DFT results

crystal; space group; functional; remark; result; measured
InAu₆Sc; C2/m, monoclinic; r²SCAN; metallic, and in good metals electrons carry most of the heat; "B/G 4.75; v_l 3.28 km s⁻¹; transverse acoustic velocity 1.33 km s⁻¹; average sound velocity 1.51 km s⁻¹; T_Debye 171 K; amorphous limit of the lattice thermal conductivity 0.48 W/m·K"; -
In₃Zn₈Ba₃; Immm, orthorhombic; r²SCAN; -; "interband part of Im ε(ω) at a photon energy of 3 eV 9.7; interband part of Im ε(ω) at a photon energy of 5 eV 4.2"; -
In₆YLa₅; Immm, orthorhombic; r²SCAN; -; "Re ε_r at 633 nm wavelength -3.7; imaginary part of the dielectric constant at a wavelength of 633 nm 22"; -
β-molybdenum trioxide; P2₁/c, monoclinic; r²SCAN; -; "avg. Bader vol. (Mo) 9.1 Å^3; avg. Bader vol. (O) 14.8 Å^3"; -
Sc6AsP5; C2/m; r²SCAN; -; "average partial charge on scandium by Bader partitioning 1.71 e; average partial charge on arsenic by Bader partitioning -1.62 e; average partial charge on phosphorus by Bader partitioning -1.72 e"; -
Rb2NiPdCl6; Fm-3m; r2SCAN+U; -; calculated minimum direct band gap 1.00 eV; -
Cu₃V₂O₁₁; C2/m, monoclinic; HSE; -; calculated band gap E_g 1.51 eV; -
V₃TiGaSe₈; R3m, rhombohedral; HSE; -; calculated minimum direct band gap 0.86 eV; -
elpasolite TbNaCs₂Br₆; -; r2SCAN+rVV10; -; "NN Tb–Br separation 2.78 angstrom; NN Na–Br separation 2.84 angstrom; NN Cs–Br separation 3.97 angstrom"; -
Ga₂Au₂Ca; I4/mmm, tetragonal; r²SCAN; -; "Au 5d PDOS per atom integrated over occupied states 9.6; centroid of the occupied Au 5d PDOS (E_F = 0) -5.20 eV; Ga 4s PDOS per atom integrated over occupied states 1.3; centroid of the occupied Ga 4s PDOS (E_F = 0) -6.40 eV; Ga 4p PDOS per atom integrated over occupied states 2.4; centroid of the occupied Ga 4p PDOS (E_F = 0) -3.64 eV"; -
SrCu3As2; C2/m; r²SCAN; -; "reflectance at 450 nm 41 %; reflectance at 550 nm 44 %; reflectance at 633 nm 41 %; reflectance at 650 nm 41 %"; -
AlCr₈Ta₃; P3m1, trigonal; r²SCAN; -; "interband part of Im ε(ω) at a photon energy of 3 eV 25; interband part of Im ε(ω) at a photon energy of 5 eV 12"; -
soddyite (U₂SiO₈·2H₂O); -; r²SCAN; -; average volume per atom 12.7 Å³ per atom; volume 12.83 Å³/atom (diffraction)
manganese sulfite (MnSO₃); P2₁/c, monoclinic; HSE; -; calculated minimum direct band gap 5.60 eV; -
SnLa₃N; Pm3̄m, cubic; r2SCAN+rVV10; -; ΔE_f -1.19 eV/atom; -
Hf4Co3Al16; P4/mmm; r²SCAN; -; "interband part of Im ε(ω) at a photon energy of 0.5 eV 54; interband part of Im ε(ω) at a photon energy of 0.75 eV 42; interband part of Im ε(ω) at a photon energy of 1 eV 37; interband part of Im ε(ω) at a photon energy of 1.25 eV 35; interband part of Im ε(ω) at a photon energy of 1.5 eV 30; interband part of Im ε(ω) at a photon energy of 2 eV 23"; -
NiMgSi; Pnma, orthorhombic; r²SCAN; -; "Ni 3d PDOS per atom integrated over occupied states 9.0; centroid of the occupied Ni 3d PDOS (E_F = 0) -2.59 eV; Si 3p PDOS per atom integrated over occupied states 3.6; centroid of the occupied Si 3p PDOS (E_F = 0) -3.79 eV"; -
HfKON; Pca2₁, orthorhombic; r²SCAN; -; "electric field gradient V_zz at N 1.09 ×10²¹ V/m²; η_Q(N) 0.03; size of the N NMR quadrupolar coupling C_Q 0.538 MHz; frequency of the uppermost N NQR line 0.408 MHz"; -
La5GeS4; I4/m; r2SCAN+rVV10; -; "interband part of Im ε(ω) at a photon energy of 0.5 eV 19; interband part of Im ε(ω) at a photon energy of 0.75 eV 6.0; interband part of Im ε(ω) at a photon energy of 1 eV 2.8; interband part of Im ε(ω) at a photon energy of 1.25 eV 2.3; interband part of Im ε(ω) at a photon energy of 1.5 eV 4.0; interband part of Im ε(ω) at a photon energy of 2 eV 5.4"; -
AlNbRu₂; P4/mmm, tetragonal; r²SCAN; -; "average partial charge on ruthenium by Bader partitioning -1.60 e; average partial charge on niobium by Bader partitioning 1.31 e; average partial charge on aluminum by Bader partitioning 1.90 e"; -
SrMg10Zn2; Fmmm; r²SCAN; metallic, and in good metals electrons carry most of the heat; "B/G 1.57; v_l 5.33 km s⁻¹; transverse acoustic velocity 3.12 km s⁻¹; average sound velocity 3.46 km s⁻¹; T_Debye 364 K; amorphous limit of the lattice thermal conductivity 0.80 W/m·K"; -
GaInNiO₄; Imma, orthorhombic; HSE; -; size of the largest magnetic moment inside any nickel atomic sphere 1.71 μB; -
ZnRuCoNb; F4̄3m, cubic; r²SCAN; -; N(E_F) 0.20 per eV per atom; -
yttrium (Y); R3̄m, rhombohedral; r²SCAN; -; magnetic moment 0.00 μ_B/atom; -
Ir₂ScYGe₄; Immm, orthorhombic; r²SCAN; -; "Ge 4s PDOS per atom integrated over occupied states 1.4; centroid of the occupied Ge 4s PDOS (E_F = 0) -9.18 eV; Ge 4p PDOS per atom integrated over occupied states 2.8; centroid of the occupied Ge 4p PDOS (E_F = 0) -3.66 eV"; -
C₁₃H₁₁N₃OS; P1̄, triclinic; r2SCAN+rVV10; -; "density-of-states mass of conduction electrons 6.1 m0; conduction-band effective DOS at 300 K 3.8e+20 per cm³; energy difference between the first and second conduction bands 0.01 eV; effective mass (holes) 20 m0; hole DOS effective mass 10 m0; effective density of states in the valence band at 300 K 8e+20 per cm³"; -
MnZn₃S₄; P4̄3m, cubic; r²SCAN; -; bulk elastic modulus 74 GPa; -
Ga₂FeLa₂Ge₄; I4/mmm, tetragonal; r²SCAN; -; N(E_F) 0.45 per eV per atom; -
C₂₆H₂₂Bi₂Br₆S₄; P1̄, triclinic; r2SCAN+rVV10 shifted to the HSE06 gap; -; "real part of the refractive index at 589 nm with the electric field 48° off the b axis 1.98; n at 589 nm along the indicatrix axis 32° from the crystallographic c axis 2.15; n(589 nm) at 33° from the a axis 2.93"; -
Ca2LaRh2; Immm; r²SCAN; -; N(E_F) 0.46 per eV per atom; -
C₇H₁₄BiNO₂S₂; P2₁, monoclinic; r2SCAN+rVV10; -; "size of the Bi NMR quadrupolar coupling C_Q 593 MHz; frequency of the uppermost Bi NQR line 95.3 MHz"; -
BeMnGa4Se8; P-4; r²SCAN; -; "electron effective mass in the ab plane 0.37 m0; electron mass parallel to the c-axis 0.58 m0"; -